First-principles data

Q: What does HSE06 give for CaGeIn4O8 in R3m, rhombohedral (remark: doubtful)?
A: The hole effective mass (harmonic mean over directions) is 2.231 m_e.

Q: What does r²SCAN+D3(BJ) give for K2ThBr6 in P-31m, trigonal (remark: without LO-TO splitting)?
A: The highest phonon wavenumber at q = 0 (without LO–TO splitting) is 177 1/cm.

Q: What does LAK give for Sr6Si2N in Fm-3m (remark: doubtful: it includes the strain energy of another functional's geometry)?
A: The heat of formation is -0.36 eV/atom.

Task: estimate the r²SCAN+rVV10 result for MoV in Pm-3m, cubic.
Answer: heat of formation -0.13 eV/atom

Q: What does MACE-MPA-0 (machine-learned potential) give for FeCo in Amm2, orthorhombic?
A: The mean atomic volume is 11.6 A^3/atom.
When FeCo (Pm-3m) is measured, the volume is 11.66 Å³/atom (diffraction).

Task: estimate the optB88-vdW result for YRhCuZn in F-43m (on the lattice of YRhPdZn).
Answer: density of states N(E) averaged over approximately EF ± 0.2 eV 0.577 states/eV per atom and mean Fermi speed 5.632 10⁵ m/s

Q: What does r²SCAN give for ZnPbF6 in R-3, rhombohedral (remark: doubtful: two programs disagree under PBEsol)?
A: The lattice parameter along the a axis is 5.172 Å.
As measured, it has a = 5.21, c = 14.15 Å.

Q: What does r²SCAN give for Rb2InBi in Cmcm?
A: The density of states N(E) averaged over approximately EF ± 0.2 eV is 0.780 states/eV per atom.

Task: estimate the PET-MAD-S 1.6 (machine-learned potential) result for Ti4N3 in I4/mmm, tetragonal.
Answer: heat of formation -1.84 eV/atom

Q: What does r²SCAN+SOC give for Sc2GaC in P63/mmc?
A: The theoretical bandgap energy is 0.00 eV.

Task: estimate the SCAN+rVV10 result for MgIn2O4 in R3m.
Answer: theoretical bandgap energy 1.88 eV

Task: estimate the MS1 result for ordered Zn0.25Cd0.75Te0.75S0.25 in Cm, monoclinic.
Answer: hole effective mass (harmonic mean over directions) 0.218 m_e